formula	space group	system	method	average volume per atom [Å3/atom]	experiment
CrWPt10	I4/mmm	-	PBEsol	14.8	-
KHBr2	P63/mmc	-	PET-OMat-S+D3(BJ) (machine-learned potential)	35.9	-
tungsten monohydride (WH)	P63/mmc	-4.5% biaxial strain in the (0001) plane	r2SCAN	8.3	-
LaInS2 (lanthanum indium sulfide)	R-3m	-	LDA	26.8	-
Mo3Ge (molybdenum germanide)	P4/mmm	-	optPBE-vdW	15.6	-
SrZn2As2 (strontium zinc arsenide)	I4/mmm	-	BEEF-vdW	22.7	-
Ag2SbAlTe4	I-4	-	PBEsol	32.8	-
Ti2AuZn	I4/mmm	-	r2SCAN	15.9	-
Ca2GeSiN4	I-4	-	r2SCAN	12.5	-
Eu2O2Se	P-3m1	-	HSE06	18.2	-
lead diselenide (PbSe2)	I4/mcm	at 0.5 GPa	LDA	25.3	-
CsCl-type cadmium(II) oxide	-	-	r2SCAN	12.2	CdO (Fm-3m): volume 12.94 Å³/atom (diffraction)
CaInSnH	P3m1	-	LDA	21.3	-
NdFeSi3 (neodymium iron silicide)	Fmm2	-	r2SCAN	16.3	-
ScInAlN3	P3m1	-1.5% uniaxial strain along [1-100]	PBEsol	10.6	-
Zr5Al intermetallic	Cmmm	-	SOGGA11	22.1	-
Sr2ZnO3 (strontium zinc oxide)	Pnma	-	PBEsol	14.3	-
MoPt2 intermetallic	Immm	-3% uniaxial strain along [010]	AM05	14.6	unstrained MoPt2 (Immm): volume 14.77 Å³/atom (diffraction)
BeZn5Se6 (beryllium zinc selenide)	P3m1	-	PBEsol	21.5	-
AlPSSe3	P1	-	PET-OMAD-S (machine-learned potential)	24.5	-
PbGe2Si5	P3m1	-	r2SCAN	22.8	-
ordered Al0.25Ga0.75Se	C2	-	LDA	22.8	-
Cs3RbAu2P2 (cesium rubidium gold phosphide)	Pm	-	PBEsol+D3(BJ)	29.9	-
caesium tellurate (Cs2TeO4)	I4/mmm	-	r2SCAN	18.3	-